Calculated properties

1. trigonal C$_{3}$CrTa$_{2}$ [P-3m1, no. 164]: WC density of states N(E) averaged over approximately E$_{F}$ ± 0.2 eV 0.384 states/eV per atom, DOS spin polarization near E$_{F}$ 19.65 %, largest local spin magnetic moment μ$_{spin}$ 1.619 Bohr magnetons
2. B2 CoFe [Pm-3m, no. 221]: r²SCAN density of states N(E) averaged over approximately E$_{F}$ ± 0.2 eV 0.246 states/eV per atom, ⟨v$_{F}$⟩ 7.766 10⁵ m/s, DOS spin polarization near E$_{F}$ 13.21 %, largest local spin magnetic moment μ$_{spin}$ 3.212 Bohr magnetons; vs observed: ordered moment 2.9 μB (for Fe)
3. trigonal hafnium ditelluride [P-3m1, no. 164]: LDA density of states N(E) averaged over approximately E$_{F}$ ± 0.2 eV 0.310 states/eV per atom, ⟨v$_{F}$⟩ 5.218 10⁵ m/s
4. zinc-blende tungsten carbide: rev-vdW-DF2 density of states N(E) averaged over approximately E$_{F}$ ± 0.2 eV 0.500 states/eV per atom, ⟨v$_{F}$⟩ 4.554 10⁵ m/s
5. TaWSe4 [P-6m2], +2% uniaxial strain along [11-20]: revPBE density of states N(E) averaged over approximately E$_{F}$ ± 0.2 eV 0.427 states/eV per atom
6. WReSe4, isolated sheet: PBEsol density of states N(E) averaged over approximately E$_{F}$ ± 0.2 eV 0.242 states/eV per atom
7. cubic AsFeSi [F-43m, no. 216]: WC density of states N(E) averaged over approximately E$_{F}$ ± 0.2 eV 0.717 states/eV per atom, ⟨v$_{F}$⟩ 3.721 10⁵ m/s
8. orthorhombic NiSi$_{4}$Ti$_{2}$Zr [Pmm2, no. 25]: PBE density of states N(E) averaged over approximately E$_{F}$ ± 0.2 eV 0.658 states/eV per atom
9. tetragonal AuIn [P4/mmm, no. 123]: PBE density of states N(E) averaged over approximately E$_{F}$ ± 0.2 eV 0.261 states/eV per atom, ⟨v$_{F}$⟩ 13.28 10⁵ m/s
10. ThCr2Si2-type Pd$_{2}$Sb$_{2}$Sr: rev-vdW-DF2 density of states N(E) averaged over approximately E$_{F}$ ± 0.2 eV 0.394 states/eV per atom
11. orthorhombic B$_{2}$Fe$_{3}$Ni [Fmm2, no. 42]: revTPSS density of states N(E) averaged over approximately E$_{F}$ ± 0.2 eV 0.581 states/eV per atom, DOS spin polarization near E$_{F}$ -13.24 %, largest local spin magnetic moment μ$_{spin}$ 2.137 Bohr magnetons
12. TaNbP2 [P-6m2], +0.75% biaxial strain in the (0001) plane: PBEsol+SOC (remark: doubtful) density of states N(E) averaged over approximately E$_{F}$ ± 0.2 eV 0.189 states/eV per atom
13. L12 Fe$_{3}$Ga: r²SCAN density of states N(E) averaged over approximately E$_{F}$ ± 0.2 eV 0.400 states/eV per atom, ⟨v$_{F}$⟩ 3.588 10⁵ m/s, DOS spin polarization near E$_{F}$ -42.68 %, largest local spin magnetic moment μ$_{spin}$ 2.553 Bohr magnetons; vs observed: Fe3Ga (Fm-3m): ordered moment 2.5 μB (for Fe)
14. tetragonal Be$_{2}$PtRu [P4/mmm, no. 123], pressurized to 2 GPa: r²SCAN density of states N(E) averaged over approximately E$_{F}$ ± 0.2 eV 0.566 states/eV per atom
15. trigonal titanium disulfide [P-3m1, no. 164], -1.5% equibiaxial strain in (0001): PBE+D3(BJ) density of states N(E) averaged over approximately E$_{F}$ ± 0.2 eV 0.202 states/eV per atom, ⟨v$_{F}$⟩ 3.716 10⁵ m/s, energy relative to the unstrained structure 5.230 meV atom⁻¹, mean in-plane normal stress in the tension-positive convention -2.674 GPa
16. hexagonal ScY [P-6m2, no. 187], -1.2% equibiaxial strain in (0001): PBE density of states N(E) averaged over approximately E$_{F}$ ± 0.2 eV 1.990 states/eV per atom, ⟨v$_{F}$⟩ 2.268 10⁵ m/s, energy relative to the unstrained structure 2.596 meV atom⁻¹, mean in-plane normal stress in the tension-positive convention -1.217 GPa
17. NiAs-type PtSn [P63/mmc]: PBEsol density of states N(E) averaged over approximately E$_{F}$ ± 0.2 eV 0.366 states/eV per atom, ⟨v$_{F}$⟩ 9.672 10⁵ m/s, orientationally averaged unscreened plasma frequency 7.285 eV, ab-plane unscreened plasma frequency 7.941 eV, c-axis unscreened plasma energy 5.752 eV, ρ$_{0λ}$ averaged over transport directions 10.14 10⁻¹⁶ Ω m²
18. cubic lanthanum titanium trioxide: LDA (VWN) density of states N(E) averaged over approximately E$_{F}$ ± 0.2 eV 0.399 states/eV per atom
19. trigonal HfSeTe [P3m1, no. 156]: LDA (VWN) density of states N(E) averaged over approximately E$_{F}$ ± 0.2 eV 0.239 states/eV per atom, ⟨v$_{F}$⟩ 4.290 10⁵ m/s
20. Mn2Fe3 [Fmmm], -1.2% uniaxial strain along [010]: PBEsol density of states N(E) averaged over approximately E$_{F}$ ± 0.2 eV 1.315 states/eV per atom, DOS spin polarization near E$_{F}$ 45.74 %, largest local spin magnetic moment μ$_{spin}$ 2.205 Bohr magnetons, energy relative to the unstrained structure 1.143 meV atom⁻¹, σ$_{uniaxial}$ (tensile > 0) -2.941 GPa
21. cubic C$_{4}$NbZr$_{3}$ [Pm-3m, no. 221]: LDA density of states N(E) averaged over approximately E$_{F}$ ± 0.2 eV 0.234 states/eV per atom
22. Mn6IrFeN2 [Fm-3m]: PBE density of states N(E) averaged over approximately E$_{F}$ ± 0.2 eV 1.252 states/eV per atom, DOS spin polarization near E$_{F}$ 9.37 %, largest local spin magnetic moment μ$_{spin}$ 2.807 Bohr magnetons
23. fcc gold: r²SCAN density of states N(E) averaged over approximately E$_{F}$ ± 0.2 eV 0.270 states/eV per atom, ⟨v$_{F}$⟩ 14.27 10⁵ m/s, isotropic shear modulus μ (Hill approximation) 18.73 GPa, Young's modulus E in the Hill approximation 54.00 GPa, elastic tensor component C$_{11}$ 169.6 GPa, elastic tensor component C$_{12}$ 147.4 GPa; vs observed: shear modulus 29 GPa, Young's modulus 77 GPa (293 K), C11 186 GPa (fcc, single crystal, 298 K), C12 157 GPa (fcc, single crystal, 298 K)
24. vanadium aluminum carbide MAX phase [P6$_{3}$/mmc, no. 194], +3% axial strain in the [0001] direction: PBE density of states N(E) averaged over approximately E$_{F}$ ± 0.2 eV 0.570 states/eV per atom
25. orthorhombic AgAuSb$_{2}$ [Cmmm, no. 65]: PBE density of states N(E) averaged over approximately E$_{F}$ ± 0.2 eV 0.399 states/eV per atom, ⟨v$_{F}$⟩ 11.62 10⁵ m/s
26. orthorhombic Ge$_{4}$PbSi$_{2}$Sn [Fmm2, no. 42]: LDA density of states N(E) averaged over approximately E$_{F}$ ± 0.2 eV 0.025 states/eV per atom
27. monoclinic MoSi$_{6}$TiZr [P2, no. 3]: PBEsol density of states N(E) averaged over approximately E$_{F}$ ± 0.2 eV 0.270 states/eV per atom
28. B2 LuAu [Pm-3m], +3% biaxial strain in the (001) plane: PBEsol (remark: doubtful: the k-mesh, or the interpolation on it, may be too coarse) density of states N(E) averaged over approximately E$_{F}$ ± 0.2 eV 0.503 states/eV per atom
29. Rb5Hg3 [P3m1], on the lattice of Rb5Ag3: PBEsol density of states N(E) averaged over approximately E$_{F}$ ± 0.2 eV 0.619 states/eV per atom
30. B2 CoAl [Pm-3m]: r²SCAN density of states N(E) averaged over approximately E$_{F}$ ± 0.2 eV 0.389 states/eV per atom, ⟨v$_{F}$⟩ 3.104 10⁵ m/s
31. tetragonal Al$_{3}$EuGa [I-4m2, no. 119], +1% equibiaxial strain in (001): PBEsol (remark: doubtful) density of states N(E) averaged over approximately E$_{F}$ ± 0.2 eV 0.373 states/eV per atom, DOS spin polarization near E$_{F}$ 36.34 %
32. orthorhombic AlIn$_{3}$N$_{2}$Sb$_{2}$ [Pmm2, no. 25]: PBEsol density of states N(E) averaged over approximately E$_{F}$ ± 0.2 eV 0.353 states/eV per atom